Computed values

With r2SCAN, we obtain for SrRhSn2 [Cmcm, No. 63] a mass density of 7.26 g/cc, an E_compound − E_competing phases of -7 meV per atom, an E_coh of 4.12 eV per atom and a total DOS at the Fermi energy of 0.43 per eV per atom. Calculations on LiSbO3 [R3c, No. 161] with an optimally tuned hybrid (PBE-based, with a spin-orbit correction) yield a computed direct–fundamental bandgap difference (optimally tuned hybrid functional) of 0.11 eV. Calculations on PdIBr [P21/c, No. 14] with rev-vdW-DF2 yield a mass density of 6.05 g/cc. Calculations on alpha-Ga4GeO8 with r2SCAN yield an average volume per atom of 10.8 Å^3/atom. In experiments on Ga4GeO8 (C2/m), the volume is 10.84 Å³/atom (diffraction). Calculations on LaBi2O3Cl3 [P21/m, No. 11] with r2SCAN+D4 yield a net magnetic moment μ of 0.00 μ_B/atom. Calculations on BaBiSb [P21/m, No. 11] with PBEsol, harmonic yield a lowest non-acoustic phonon frequency at Γ using the PBEsol functional (negative values denote imaginary modes) of 34 cm^-1, an ω_max(Γ) (PBEsol, no NAC) of 127 cm^-1, a minimum phonon wavenumber over wave vectors that double the unit cell (DFT-PBEsol, negative when imaginary) of -11 cm^-1, a most negative phonon frequency (PBEsol, 0 if no imaginary modes) of -11 cm^-1 and a maximum phonon frequency (PBEsol) of 136 cm^-1. Calculations on Cu3TaSe3S [R3m, No. 160] with PBE yield a me* of 1.20 mₑ. Calculations on Hg3(BF4)F [I-4, No. 82] with optB86b-vdW yield a formation energy of -1.81 eV per atom. With r2SCAN+D4, for the best-conducting or the mean polarisation, we obtain for Zr2Se3 [Immm] an energy of the first plasmon for the polarisation of highest conductivity or averaged over polarisations of 1.77 eV. With r2SCAN, for the best-conducting or the mean polarisation, we obtain for BaNiIn2 [Cmcm] an energy of the first plasmon for the polarisation of highest conductivity or averaged over polarisations of 10.34 eV. With PBEsol, we obtain for B2 RhAl a ρ(300 K) for 8 nm × 8 nm wire of 35.2 uOhm cm. With r2SCAN, we obtain for Li2TlLuO4 [I-4m2, No. 119] an average volume per atom of 11.8 Å^3/atom. With r2SCAN+rVV10, we obtain for KNO3 [R3m, No. 160] a formation energy of -1.11 eV per atom. As measured, KNO3 (Pnma) has a formation enthalpy of -494.5 kJ/mol (298.15 K, National Bureau of Standards evaluation of thermochemical measurements). With HSE06, we obtain for SrLuInTe3 [C2/m, No. 12] a net magnetic moment μ of 0.00 μ_B/atom. Calculations on Na3AgO [Pm-3m, No. 221] with r2SCAN yield an average volume per atom of 19.4 Å^3/atom. With r2SCAN+rVV10, we obtain for SnI2Cl6 [P-1, No. 2] a net magnetic moment μ of 0.00 μ_B/atom.